Calculated properties

Within PET-MAD-S 1.6 (machine-learned potential), beta-silicon carbide (under uniaxial strain of +1.6% in the [110] direction) is found to have an energy relative to the unstrained cell of 3.289 meV/atom and a uniaxial stress, positive in tension of 6.419 GPa. Within GGA-PBEsol, antifluorite beryllium carbide ((001) biaxial strain, ε = +1.6%) is found to have a longitudinal speed of sound in a polycrystal of 14.10 km/s, a transverse speed of sound in a polycrystal of 9.565 km/s and an elastic Debye temperature of 1633 K. Within GGA-PBE, WNbAlC in P$\bar{6}$m2 is found to have a volume of 13.9 Å³/atom. Within PET-OMAD-S (machine-learned potential), antifluorite lithium selenide in Fm$\bar{3}$m is found to have a shear modulus (Hill average) of 23.86 GPa, a Young's modulus (Hill average) of 57.94 GPa, an elastic constant C11 of 63.39 GPa, an elastic constant C12 of 18.98 GPa, an elastic constant C44 of 25.03 GPa and a Poisson's ratio (Hill average) of 0.214. Within PBE+rVV10L, InBPSb in R3m is found to have a volume of 22.1 Å³/atom. As measured, MoB2 (phase not stated) has a formation enthalpy of -23 kcal/mol (298 K). Within GGA-PBE, molybdenum diboride in P6$_{3}$/mmc is found to have a formation energy of -0.35 eV/atom. Within GGA-PBEsol, ordered Zn$_{0.5}$Cd$_{0.5}$S in P$\bar{4}$m2 is found to have a computed band gap of 1.36 eV. Within r²SCAN, trigonal Hf₂WCN₂ in No. 156 is found to have a lowest optical phonon at the zone centre (negative if imaginary) of 82.95 cm⁻¹. As measured, W (Im-3m) has a product of resistivity and mean free path of 10.1 10⁻¹⁶ Ω m² (film, by Fuchs' model, Fuchs-Sondheimer fit of resistivity against thickness). As measured, unstrained W (Im-3m) has a plasma energy of 6.4 eV and a plasma energy of 7 eV (infrared surface-wave interferometry). Within DFT-LDA, W in Im-3m (-1% biaxial strain in the (001) plane) is found to have a density of states within about 0.2 eV of the Fermi level of 0.470 states/eV per atom, a mean Fermi velocity of 8.400 10⁵ m/s, a Drude plasma energy (mean over directions) of 8.109 eV, a Drude plasma energy (in the basal plane) of 8.144 eV, a Drude plasma energy (along c) of 8.038 eV and a resistivity times mean free path, ρλ (mean over directions) of 7.404 10⁻¹⁶ Ω m². NaP$_{3}$ in R$\bar{3}$m was studied in GGA-PBEsol, where its formation energy equals 0.31 eV/atom. Within HSE06@PBE, Mg$_{2}$PI in R$\bar{3}$m is found to have a computed band gap of 1.63 eV. Within GGA-PBEsol, RuAl$_{2}$ in I4/mmm is found to have a volume of 13.7 Å³/atom.